Formula & Space group & Theory & Result & lab value \\
\hline
MgTi8O16 & P1 & HSE06 & electronic dielectric constant 5.60; n 2.37; n_max − n_min 0.181; optical reflectivity at photon energies below Eg 0.165; electronic polarizability 39.8 Å³ per formula unit & - \\
alpha-PbO2-type manganese(II) fluoride & - & r2SCAN+U and HSE06 & electronic dielectric constant 2.31; ε_ion 5.74; n 1.52; n_max − n_min 0.012; optical reflectivity at photon energies below Eg 0.042; electronic polarizability 2.80 Å³ per formula unit & MnF2 (P42/mnm): size of the birefringence = 0.029 (at 632 nm); MnF2 (rutile, P42/mnm): electronic permittivity = 2.25 (single crystal, along c, infrared reflectivity), refractive index = 1.476 (single crystal) \\
orthorhombic SrIn2Te2Se2 & No. 66 & r2SCAN and r2SCAN+rVV10 & electronic dielectric constant 6.95; ε_ion 7.44; n 2.64; n_max − n_min 0.549; optical reflectivity at photon energies below Eg 0.202; electronic polarizability 36.3 Å³ per formula unit & - \\
monoclinic InSbS3 & No. 12 & HSE06 & electronic dielectric constant 7.89; n 2.81; n_max − n_min 0.601; optical reflectivity at photon energies below Eg 0.226; electronic polarizability 20.3 Å³ per formula unit & - \\
orthorhombic yttrium oxytungstate (Y2WO6) & No. 19 & r²SCAN & electronic dielectric constant 4.30; ε_ion 13.8; n 2.07; n_max − n_min 0.034; optical reflectivity at photon energies below Eg 0.122; electronic polarizability 14.6 Å³ per formula unit & - \\
orthorhombic Sr2MgP2 & No. 72 & r2SCAN and r2SCAN+rVV10 & electronic dielectric constant 6.89; ε_ion 8.88; n 2.62; n_max − n_min 0.109; optical reflectivity at photon energies below Eg 0.201; electronic polarizability 20.8 Å³ per formula unit & - \\
Mg2Mn3O8 & C2/m & HSE06 & electronic dielectric constant 5.02; n 2.24; n_max − n_min 0.504; optical reflectivity at photon energies below Eg 0.146; electronic polarizability 18.0 Å³ per formula unit & - \\
tetragonal CaCoN & No. 131 & r2SCAN+U and PBEsol+U & electronic dielectric constant 11.4; ε_ion 5.56; n 3.38; n_max − n_min 0.236; optical reflectivity at photon energies below Eg 0.295; electronic polarizability 8.55 Å³ per formula unit & - \\
RbNdP4O12 & C2/c & r²SCAN & electronic dielectric constant 2.58; ε_ion 4.37; n 1.61; n_max − n_min 0.005; optical reflectivity at photon energies below Eg 0.054; electronic polarizability 20.8 Å³ per formula unit & - \\
monoclinic Ag2CdSiTeSe3 & No. 8 & HSE06 & electronic dielectric constant 7.03; n 2.65; n_max − n_min 0.076; optical reflectivity at photon energies below Eg 0.205; electronic polarizability 33.8 Å³ per formula unit & - \\
rhombohedral InAl3(BO3)4 & No. 155 & HSE06 & electronic dielectric constant 3.11; n 1.76; n_max − n_min 0.088; optical reflectivity at photon energies below Eg 0.076; electronic polarizability 17.3 Å³ per formula unit & - \\
CrOBr & Pmmn & HSE06 & electronic dielectric constant 4.53; n 2.13; n_max − n_min 0.305; optical reflectivity at photon energies below Eg 0.130; electronic polarizability 6.74 Å³ per formula unit & - \\
CuFeP2O7 & P1 & HSE06 & electronic dielectric constant 4.07; n 2.02; n_max − n_min 0.580; optical reflectivity at photon energies below Eg 0.114; electronic polarizability 14.6 Å³ per formula unit & - \\
chalcopyrite-type NaPN2 & - & HSE06 & electronic dielectric constant 3.69; n 1.92; n_max − n_min 0.017; optical reflectivity at photon energies below Eg 0.100; electronic polarizability 4.85 Å³ per formula unit & - \\
rhombohedral GaAlAsP & No. 160 & HSE06 & electronic dielectric constant 8.66; n 2.94; n_max − n_min 0.012; optical reflectivity at photon energies below Eg 0.243; electronic polarizability 14.8 Å³ per formula unit & - \\
CsCrP2S7 & C2 & r2SCAN and HSE06 & electronic dielectric constant 4.39; ε_ion 3.60; n 2.10; n_max − n_min 0.463; optical reflectivity at photon energies below Eg 0.125; electronic polarizability 36.4 Å³ per formula unit & - \\